Calculated properties

DFT-r2SCAN run on tetragonal As4Pd4Zr3 in I-42m finished: volume = 20 Å3/atom
DFT-PBEsol run on monoclinic C4Hf2NbTa in P2/m finished: DOS near EF (about ±0.2 eV) = 0.297 states/eV per atom, G_VRH = 215.6 GPa, Young's modulus E in the Hill approximation = 518.8 GPa, isotropic Poisson ratio (VRH) = 0.203, longitudinal sound speed in the polycrystalline material = 6.885 km s⁻¹, transverse wave speed cT in a polycrystalline solid = 4.202 km s⁻¹
DFT-HSE06 run on PbHgSSe in P3m1 finished: theoretical band gap = 1.5 eV
DFT-r2SCAN run on AgCu in P4/nmm finished: heat of formation = 0.1 eV/atom
SCAN run on orthorhombic Ag2BaSe4Si in I222 finished: theoretical band gap = 0.7 eV [expt.: Ag2BaSe4Si (tetragonal, I-42m): band gap 1.83 eV]
DFT-PBEsol run on InGa2AlAs4 in I-4 (remark: without LO-TO splitting) finished: highest phonon wavenumber at q = 0 (without LO–TO splitting) = 339 1/cm
GFN1-xTB (tight binding) run on orthorhombic CoSi in Immm, strained +1.12% in shear between [010] and [001] finished: strain energy = 0.607 meV/atom, τ_shear = 1.420 GPa
DFT-PBEsol run on tetragonal AgAlZn2 in I-4m2 finished: frequency of the lowest Γ-point optical mode (negative values denote imaginary frequencies) = 107.4 1/cm, phonon-limited in-plane resistivity ρab at room temperature = 7.644 μΩ·cm, c-axis resistivity due to electron-phonon scattering at room temperature = 9.446 μΩ·cm, total EPC strength λ = 0.553, 300 K electron mean free path = 9.954 nm
r²SCAN+rVV10 run on Mg2NiO3 in Immm, -1% uniaxial strain along [100] finished: volume = 9 Å3/atom
rev-vdW-DF2 run on tetragonal BiCa2Rb2Sb in P4mm, cell parameters taken from K2Ca2SbBi finished: theoretical minimum direct band gap = 1.444 eV
DFT-HSE06 run on monoclinic Mo10TaTi in C2/m finished: heat of formation = -0.1 eV/atom
PET-OMAD-S (machine-learned potential) run on monoclinic BeCdMg2Te4 in Cm finished: transverse wave speed cT in a polycrystalline solid = 1.798 km s⁻¹, θD from elastic constants = 192.4 K
DFT-r2SCAN run on orthorhombic Al2GaN4Sc in Cmmm, uniaxially strained by -1.2% along [100] finished: volume = 9 Å3/atom
HISS run on stannite Cu2HgSnSe4 in I-42m finished: volume = 25 Å3/atom [expt.: volume 24.25 Å³/atom (diffraction)]
DFT-PBEsol run on InGa3PBi3 in Pmm2 finished: DOS near EF (about ±0.2 eV) = 0.158 states/eV per atom, G_VRH = 18.63 GPa, Young's modulus E in the Hill approximation = 49.25 GPa, isotropic Poisson ratio (VRH) = 0.322, longitudinal sound speed in the polycrystalline material = 3.224 km s⁻¹, transverse wave speed cT in a polycrystalline solid = 1.652 km s⁻¹
OFR2 run on rhombohedral NPdV2 in R3m finished: volume = 11 Å3/atom